Calculated properties

rev-vdW-DF2 predicts that VPt2S3Se3 (Cm) has a cell volume per atom of 19.4 Å³/atom.
optB86b-vdW gives TaW3S5Te3 (Pm) an average DOS within approximately ±0.4 eV of the Fermi level of 0.378 states/eV per atom.
rev-vdW-DF2 gives I2Br (C2) (ε = +1% along [100], all other strain components zero) a theoretical bandgap energy of 1.01 eV.
DFT (PBEsol) predicts that Pb3Te2Br2 (C2/m) ((001) in-plane biaxial strain of -0.75%) has an onset energy of strong light absorption (abs. coeff. 10/μm) of 1.702 eV, a reflectance at 589 nm of 49.11 %, a n(589 nm) of 4.972, an extinction coefficient at 589 nm of 1.848, a n(193 nm) of 1.120 and an extinction coefficient at 193 nm of 1.179.
rigid-ion Morse (force field) predicts that germanium oxide (I4/m) has a cell volume per atom of 11.6 Å³/atom. Experiment gives GeO2 (P42/mnm) a volume of 9.26 Å³/atom (diffraction).
r2SCAN+D3(BJ) predicts that C14H16N2O6 (P-1) (at 2 GPa) (remark: without LO-TO splitting) has a highest optical phonon frequency at Γ of 3645 cm⁻¹.
sX-LDA gives Si3Ge4 (C2/m) a theoretical bandgap energy of 0.74 eV.
r2SCAN meta-GGA predicts that BaTeWO6 (P3) (remark: doubtful: two programs disagree under PBEsol) has a directionally averaged hole effective mass (harmonic mean) of 6.374 m_0.
SG4 predicts that Ba2In3GaO8 (P3) has a cell volume per atom of 18.2 Å³/atom.
r2SCAN meta-GGA gives Ru2Ni6Si3Ge (Pm) (+1% biaxial strain in the (100) plane) a cell volume per atom of 11.8 Å³/atom.
r2SCAN+D3(BJ)-ATM gives Sc5SeS4 (R-3m) an average DOS within approximately ±0.2 eV of the Fermi level of 0.551 states/eV per atom.
PET-OMAD-S (machine-learned potential) predicts that ScHfP (P4/nmm) has a lowest optical-branch frequency at the BZ center (negative for an imaginary mode) of 131.9 cm⁻¹.